First-principles data

At the r2SCAN level, LaScAl2O6 (Imm2) (+1.5% uniaxial strain along [001]) shows a calculated energy band gap of 4.10 eV.
At the GW (G0W0@PBE) level, Sn2S3Se (P3m1) shows a calculated energy band gap of 1.22 eV.
At the PBEsol level, Au3Ag (Pmmn, orthorhombic) shows a calculated energy band gap of 0.00 eV.
At the HSE06@PBE level, InAsO4 (P3_121, trigonal) shows a calculated energy band gap of 4.18 eV.
At the HSE06@PBE level, MgZnO2 (Pm, monoclinic) (+2% biaxial strain in the (010) plane) shows a calculated energy band gap of 3.38 eV. Measurements on MgZnO2 (alloy, P63mc) find a band gap of 4.5 eV (film).
At the LDA level, SbSBr (Pnma, orthorhombic) (-1.2% biaxial strain in the (100) plane) shows a calculated energy band gap of 1.37 eV. Measurements on unstrained SbSBr (Pnma) find an optical gap of 2.2 eV (approximate, light absorption).
According to PBEsol, HgZn2STe2 (P3m1, trigonal) has a calculated energy band gap of 0.00 eV.
At the r2SCAN level, GaAs (P63/mmc) (at 8 GPa) shows a calculated energy band gap of 0.00 eV. When GaAs (phase not stated) is measured, the band gap is 1.42 eV (approximate, undoped).
At the HSE06 level, an ultrathin sheet of Mg2SnSe6S shows a calculated energy band gap of 2.40 eV.
According to GW (G0W0@PBE), Ba2ZrSnO6 (P4/mmm, tetragonal) has a calculated energy band gap of 5.08 eV. In the lab, BaZr0.5Sn0.5O3 (alloy, Pm-3m) shows a band gap of 4.2 eV (UV-vis diffuse reflectance at room temperature).
At the PBEsol level, CoNi2Si6 (Immm) (+3% biaxial strain in the (001) plane) shows a calculated energy band gap of 0.00 eV.
At the HSE06@PBE level, Mo4S7Se (P3m1, trigonal) (at 2 GPa) shows a calculated energy band gap of 0.96 eV.